VHfSeTe$_3$ (#6), lattice fixed to that of HfNbSeTe$_3$ / r2SCAN / net magnetic moment: 0.24 μB/atom
SnSeO (#144), -1% (0001) biaxial strain / r2SCAN / lattice constant a: 6.108 Å / lattice constant c: 6.966 Å / density: 4.729 g/cm³ / mean distance to the nearest neighbour: 2.146 Å / shortest distance from Sn to its first shell of neighbours: 1.961 Å / longest distance from Sn to its first shell of neighbours: 1.979 Å
Ca$_4$SbSe$_2$Cl (#139) / PBEsol / volume: 26.8 Å³/atom
TiSnTaS6 (R3), +0.8% biaxial strain in the (0001) plane / TASK / density of states within about 0.2 eV of the Fermi level: 0.197 states/eV per atom
HfLa$_2$SrO$_6$ (#148) / DD-RSH-CAM / theoretical band gap: 6.61 eV
Pb$_4$CdZnSr$_4$O$_2$S$_{12}$ (#81) / HSE06 / elastic constant C33: 74.04 GPa / elastic constant C44: 15.13 GPa / Poisson's ratio (Hill average): 0.299 / longitudinal speed of sound in a polycrystal: 3.673 km/s / transverse speed of sound in a polycrystal: 1.968 km/s / elastic Debye temperature: 219.6 K
Ga$_7$NP$_3$As$_3$ (#160), 1.5 GPa / MACE-MPA-0 (machine-learned potential) / volume: 20.4 Å³/atom
Al$_3$Cu$_2$Zn (#123) / SevenNet-0 (machine-learned potential) (remark: doubtful: it relaxed to a cell whose proportions differ from the given one's by over 8%) / elastic constant C11: 87.27 GPa / elastic constant C12: 105.8 GPa / elastic constant C13: 90.65 GPa / elastic constant C33: 129.2 GPa / elastic constant C44: 30.51 GPa
Mo$_2$Sr$_3$Se$_7$ (#139) / PET-OMat-S (machine-learned potential) / lowest optical phonon at the zone centre (negative if imaginary): -47.33 cm⁻¹
In$_2$PdRh (#225) / PBEsol (remark: without LO-TO splitting) / highest zone-center phonon frequency: 161 cm-1
MoTa$_2$O$_8$ (#35), +6.75% shear deformation between [010] and [001] / SCAN (remark: doubtful: the cells may differ in a second way, such as a distortion that only some of them made, so their differences needn't come from the stated change) / theoretical band gap: 1.50 eV
CdZnCu$_4$Si$_2$S$_4$Se$_4$ (#1), +0.5% [010] uniaxial strain / r2SCAN / lattice constant a: 6.578 Å / lattice constant b: 6.664 Å / lattice constant c: 7.737 Å / density: 4.813 g/cm³ / mean distance to the nearest neighbour: 2.260 Å / shortest distance from S to its first shell of neighbours: 2.139 Å
mercuric sulfide (#160) / HSE06 / theoretical band gap: 0.44 eV; vs expt.: HgS (α (trigonal)): band gap 2.0 eV
Sc$_2$YP$_3$ (#139) / PET-OMAD-S (machine-learned potential) / formation energy: -1.56 eV/atom
V$_2$ErRb$_3$O$_8$ (#164), -1.2% (11$\bar{2}$0) biaxial strain / r2SCAN (remark: not the ground state) / theoretical band gap: 3.21 eV
WTaN$_2$ (#187) / PET-OMat-S (machine-learned potential) / volume: 10.7 Å³/atom
Nb$_8$TaZr$_3$ (#160) / HSE06 / formation energy: 0.08 eV/atom
monoclinic niobium(IV) telluride (#12) / SCAN / theoretical band gap: 0.00 eV; vs expt.: band gap 0 eV (a metal, no gap)
indium gallium zinc oxide (#160), -3% (11$\bar{2}$0) biaxial strain / PBEsol (remark: doubtful) / hole mass (harmonic mean over directions): 1.125 m_e
zinc blende gallium(III) nitride (#216), -1.6% [110] uniaxial strain / PET-OMat-S+D3(BJ) (machine-learned potential) / energy relative to the unstrained cell: 2.551 meV/atom / uniaxial stress, positive in tension: -4.567 GPa
Cu$_2$Co$_3$Ho (#191) / BLYP+U / theoretical band gap: 0.00 eV
AlCa$_2$O$_4$ (#139) / SevenNet-l3i5 (machine-learned potential) / lowest optical phonon at the zone centre (negative if imaginary): 140.6 cm⁻¹
Co$_7$Mo$_2$Nb$_4$ (#160), +2.4% (0001) biaxial strain / PBEsol (remark: doubtful) / energy relative to the unstrained cell: 19.68 meV/atom
Cd$_6$MgS$_7$ (#160), -0.75% (0001) biaxial strain / HSE06 / lattice constant a: 4.115 Å / lattice constant c: 71.31 Å / density: 4.397 g/cm³ / mean distance to the nearest neighbour: 2.519 Å / shortest distance from Cd to its first shell of neighbours: 2.535 Å / longest distance from Cd to its first shell of neighbours: 2.549 Å
Zr$_4$Sn$_4$CN (#12) / PBEsol / mean distance from the Sn site to its 3 nearest neighbours: 2.372 Å
Sc$_4$AsS$_3$ (#139) / MACE-MPA-0 (machine-learned potential) / elastic constant C44: 45.43 GPa / Poisson's ratio (Hill average): 0.235 / longitudinal speed of sound in a polycrystal: 6.875 km/s / transverse speed of sound in a polycrystal: 4.046 km/s / elastic Debye temperature: 506.0 K
gallium monosulfide (#225), lattice fixed to that of GaSe / LDA / density of states within about 0.2 eV of the Fermi level: 0.477 states/eV per atom / mean Fermi velocity: 7.895 10⁵ m/s / elastic constant C11: 28.08 GPa / elastic constant C12: 49.33 GPa / elastic constant C44: 27.02 GPa
PdMnP (#189), 120° spin configuration / LDA / net magnetic moment: 0.00 μB/atom
Al5GaN5As (P1), -1.2% biaxial strain in the (001) plane / HSE06 / volume: 11.9 Å³/atom
xenon (#194), 2 GPa / HSE06+D3 / lattice constant a: 4.107 Å / lattice constant c: 6.707 Å / density: 4.450 g/cm³ / mean distance to the nearest neighbour: 4.107 Å / shortest distance from Xe to its first shell of neighbours: 4.107 Å / longest distance from Xe to its first shell of neighbours: 4.107 Å; vs expt.: Xe (P63/mmc): a = 4.34 Å (film, 26 K); Xe (solid, Fm-3m) at ambient pressure: density 3.779 g/cm³ (0 K)
SnAlNb$_6$C$_2$ (#225) / r2SCAN / formation energy: -0.22 eV/atom
Ir$_3$Fe (#139) / r2SCAN / net magnetic moment: 0.89 μB/atom